## VWN (space group P31m, trigonal)
GGA-PBEsol results
elastic stiffness coefficient c33: 445.7 GPa
elastic stiffness coefficient c44: 182.6 GPa
ν_VRH: 0.288
polycrystalline longitudinal sound velocity: 6.570 km s⁻¹
polycrystalline shear wave velocity: 3.583 km s⁻¹
Debye characteristic temperature from elastic data: 532.2 K

## SrMg2Al2 (space group I4/mmm, tetragonal), cell parameters taken from SrMg2In2
HISS results
density of states N(E) averaged over approximately E_F ± 0.2 eV: 0.419 states/eV per atom

## MoCr5 (space group C2/m, monoclinic)
HSEsol results
mean atomic volume: 11.6 Å3/atom

## Hf2Cu (space group P4/mmm, tetragonal)
MACE-MPA-0 (machine-learned potential) results
formation energy from the elements: -0.09 eV/atom

## Ta2Si (space group I4/mcm, tetragonal), -2.4% (110) biaxial strain
r2SCAN meta-GGA results
out-of-plane strain ε_⊥ for the (110) orientation: 1.736 %

## α-SnS (space group Pnma, orthorhombic), -1.2% (010) biaxial strain
PBEsol on HSE06 bands + spin-orbit coupling results
electron mobility averaged over all directions at room temperature: 231.5 cm²/Vs
electron mobility at room temperature averaged over directions in the strained plane: 197.8 cm²/Vs
cross-plane electron mobility (normal to the strained plane, 300 K): 298.8 cm²/Vs
isotropically averaged hole mobility (T = 300 K): 46.56 cm²/Vs
300 K average hole mobility in the plane of the applied strain: 36.25 cm²/Vs
μ_h (300 K, perpendicular to the strained plane): 67.17 cm²/Vs
lab value: SnS (Pnma): electron mobility 8.3 cm²/(V s) (polycrystal, n-type, grain-boundary scattering present); unstrained SnS (Pnma): hole mobility 90 cm²/(V s) (295 K)

## Ti2AuAgAl2 (space group P-6m2, hexagonal)
EAM (force field) results
mean atomic volume: 17.9 Å3/atom

## Ta2W3Mo (space group Amm2)
r2SCAN meta-GGA results
average bond length from Ta to its 8 closest atoms: 2.792 Å

## ordered In0.5Al0.5BN2 (space group Pm, monoclinic)
LAK results
computed VBM–CBM gap: 2.94 eV

## CaAuZn2Ge (space group I4mm)
MS2 results
density of states N(E) averaged over approximately E_F ± 0.2 eV: 0.331 states/eV per atom

## Zr2TiNb6 (space group Fmmm, orthorhombic)
r2SCAN meta-GGA results
density of states N(E) averaged over approximately E_F ± 0.4 eV: 1.389 states/eV per atom
highest phonon frequency at q = 0 for the cell used in the calculation: 187.3 cm⁻¹
alloy formation enthalpy from the I4/mmm parent compounds TiNb2 and ZrNb2: 13.73 meV/atom

## Cu2O (space group Pn-3m), +3% biaxial strain in the (111) plane
r2SCAN meta-GGA results
lattice parameter a: 4.271 Å
ρ: 6.128 g/cm³
mean nearest-neighbour distance: 1.848 Å
minimum first-shell distance around Cu: 1.841 Å
maximum first-shell Cu–neighbour separation r_max: 1.855 Å
out-of-plane strain ε_⊥ for the (111) orientation: -5.260 %
lab value: unstrained Cu2O (Pn-3m): density 6.04 g/cm³ (298 K); unstrained Cu2O (cubic, Pn-3m): a = 4.26 Å